DFT results

BaLa2CoS5 (I4/mcm) by DFT (PBE) → volume 24.0 Å3/atom [lab value: volume = 23.61 Å³/atom (diffraction)]